Calculated properties

Task: estimate the rVV10 result for a neutral Hf vacancy in HfZrS2Se2 [P21/m] (24-atom cell, from the pure elements).
Answer: formation enthalpy 5.78 eV

Task: estimate the r2SCAN meta-GGA result for the (010) surface of FeCo3Pd3 [Imm2] (5.3 Å film).
Answer: surface energy per unit area 2.00 J m-2

Task: estimate the TM result for trigonal Cs3F2Cl [P-3m1, no. 164].
Answer: electron effective mass 0.43 m₀

Task: estimate the DFT (PBEsol) result for neutral antisite ruthenium on the zirconium sublattice (Ru_Zr) (next to 6 Ni, 1 Ru, 5 V and 4 Zr) in orthorhombic Zr4V4RuNi3 [Amm2, no. 38] (36-site supercell).
Answer: N(E) within ~0.4 eV of EF 1.092 states/eV per atom

Task: estimate the HSE06 hybrid DFT result for Pb substituting for Bi in Ba2Bi [I4/mmm] (1 in 10) (remark: doubtful: the average over energy may be far from the value at the Fermi level itself, and can even change the other way).
Answer: N(E) within ~0.4 eV of EF 0.375 states/eV per atom

Q: What does r2SCAN meta-GGA give for hexagonal TiNb2N3 [P-6m2, no. 187]?
A: The N(E) within ~0.4 eV of EF is 0.352 states/eV per atom.

Q: What does r2SCAN+rVV10 give for monoclinic Pb2Sn2S2TeSe [C2/m, no. 12] (remark: doubtful: it includes the strain energy of another functional's geometry)?
A: The enthalpy of formation is -0.52 eV per atom.

Q: What does HSE06 hybrid DFT give for Al substituting for Zn (site 2 of 3) in Hg3Zn3S2Se4 [P3m1] (1 in 12)?
A: The computed widest band gap in the vicinity of the Fermi level is 0.415 eV and the computed highest occupied to lowest unoccupied eigenvalue gap is 0.000 eV.

Q: What does SevenNet-0 (machine-learned potential) give for a neutral Sr vacancy (site 1 of 4) in Sr3Mg2 [P4/mmm] (40-atom cell, Mg-rich)?
A: The formation enthalpy is 0.94 eV.

Task: estimate the PET-OMat-S (machine-learned potential) result for L12 TiPd3.
Answer: cell volume per atom 15.1 Å³/atom
Measurements on it find a volume of 13.94 Å³/atom (diffraction).

Task: estimate the DFT (PBEsol) result for a (010) film of RuIrCo3 (about 7 Å thick (on the ordered crystal's own axes), with Rh for the outermost Co).
Answer: E_vac − EF 5.28 eV

Q: What does rVV10 give for neutral interstitial antimony (Sb_i) in rhombohedral Ti2SbTe2 [R-3m, no. 166] (35-site supercell)?
A: The N(E) within ~0.4 eV of EF is 0.838 states/eV per atom.

Q: What does r2SCAN meta-GGA give for tetragonal Rh3Co4 [I4/mmm, no. 139]?
A: The N(E) within ~0.4 eV of EF is 1.050 states/eV per atom, the degree of spin polarisation around EF is -40.79 % and the maximum atom-resolved spin moment is 1.987 Bohr magnetons.

Q: What does DFT (PBEsol) give for orthorhombic Cu2SnSSe2 [Cmc2_1, no. 36]?
A: The GH is 24.60 GPa, the E_Hill is 65.91 GPa, the isotropic Poisson ratio (VRH) is 0.340, the vL (polycrystal) is 4.265 km/s, the transverse wave speed cT in a polycrystalline solid is 2.102 km/s and the Debye temperature (elastic) is 252.1 K.

Q: What does DFT-LDA give for the (100) surface of Co3Si [Pmmn] (5.9 Å film) (remark: doubtful: it includes the strain energy of another functional's geometry)?
A: The surface energy per unit area is 2.93 J m-2.

Q: What does PET-MAD-S 1.6 (machine-learned potential) give for a neutral titanium vacancy (VTi) (site 3 of 3) in orthorhombic NbTi3O8 [Pmm2, no. 25] (supercell size: 24 atoms, reference: pure elements)?
A: The formation enthalpy is 10.20 eV.

Q: What does r2SCAN meta-GGA give for a (100) slab of TaAsO5 (≈10-Å-thick layer with the outermost O substituted by Se, indices in the ordered crystal's lattice basis)?
A: The computed Eg (direct) is 1.068 eV.

Task: estimate the r2SCAN meta-GGA result for a (001) slab of WAl (thickness ≈ 12 Å, indexed as {100} in the underlying cubic cell, Si substituted for the outermost Al).
Answer: E_vac − EF 4.36 eV

Q: What does WC give for rhombohedral Na4CdAs2 [R-3m, no. 166]?
A: The computed widest band gap in the vicinity of the Fermi level is 0.392 eV and the computed highest occupied to lowest unoccupied eigenvalue gap is 0.392 eV.

Q: What does r2SCAN meta-GGA give for rhombohedral Fr4ZnP2 [R-3m, no. 166]?
A: The computed widest band gap in the vicinity of the Fermi level is 0.653 eV and the computed highest occupied to lowest unoccupied eigenvalue gap is 0.653 eV.

Q: What does DFT (PBEsol) give for a neutral oxygen vacancy (VO) (site 10 of 10) in triclinic TaNb3O10 [P1, no. 1] (28-site supercell) (remark: doubtful: it relaxed to a cell whose proportions differ from the given one's by over 8%)?
A: The computed widest band gap in the vicinity of the Fermi level is 1.523 eV and the computed highest occupied to lowest unoccupied eigenvalue gap is 0.230 eV.

Q: What does DFT (PBEsol) give for the (100) surface of ZrSnO4 [I-4m2] (5.9 Å film)?
A: The surface energy per unit area is 0.95 J m-2.

Task: estimate the SOGGA result for the hexagonal PdTe(10-10) surface (7.2 Å thick).
Answer: N(E) within ~0.2 eV of EF 0.518 states/eV per atom

Q: What does PBEsol+DMFT give for triclinic TaNb3Ir8 [P1, no. 1]?
A: The computed energy gap is 0.00 eV.

Q: What does HSE12+SOC give for the monoclinic LiTlZnSe2(0 1 0) surface [C2/m, no. 12] (6.2 Å thick) (remark: doubtful: it includes the strain energy of another functional's geometry)?
A: The surface energy per unit area is 0.32 J m-2.

Task: estimate the r2SCAN meta-GGA result for the monoclinic Ti2VC2(0 0 1) surface [C2/m, no. 12] (11.0 Å thick).
Answer: mean nearest-neighbour (NN) spacing 1.975 Å, film thickness (nucleus to nucleus) 9.742 Å and minimum nearest-neighbour distance 1.806 Å

Q: What does DFT-LDA give for Mn4Rh3AuSb4 [P-43m]?
A: The N(E) within ~0.4 eV of EF is 0.465 states/eV per atom, the degree of spin polarisation around EF is 46.16 %, the maximum atom-resolved spin moment is 3.400 Bohr magnetons, the magnetocrystalline anisotropy energy (MAE, easy axis positive) is 0.000 meV/atom, the magnetocrystalline anisotropy energy density (positive for an easy axis) is 0.000 MJ/m³ and the orbital part of the moment on the most strongly magnetic element is 0.045 Bohr magnetons.

Q: What does DFT (PBEsol) give for a neutral germanium vacancy (VGe) in orthorhombic CaCu2GaGe [Imm2, no. 44] (25-site supercell)?
A: The N(E) within ~0.4 eV of EF is 0.397 states/eV per atom.

Task: estimate the DFT (PBEsol) result for neutral antisite tantalum on the platinum sublattice (Ta_Pt) (next to 8 Pt and 4 V) in tetragonal TaVPt6 [P4/mmm, no. 123] (32-site supercell).
Answer: N(E) within ~0.4 eV of EF 0.898 states/eV per atom, degree of spin polarisation around EF 44.39 %, net μ_spin per cell 6.992 Bohr magnetons and maximum atom-resolved spin moment 1.520 Bohr magnetons

Q: What does DFT-LDA give for triclinic KBr3 [P-1, no. 2]?
A: The cell volume per atom is 32.5 Å³/atom.

Task: estimate the DFT-LDA result for In3PAs2 [Pm] (remark: doubtful: it includes the strain energy of another functional's geometry).
Answer: enthalpy of formation -0.20 eV per atom

Q: What does HSE06 hybrid DFT give for a chlorine-for-nitrogen substitution (ClN) (site 5 of 7) in monoclinic Hf3Zr3NbN7 [Cm, no. 8] (1/21 substitution) (remark: doubtful: the cells may differ in a second way, such as a distortion that only some of them made, so their differences needn't come from the stated change)?
A: The N(E) within ~0.4 eV of EF is 0.280 states/eV per atom.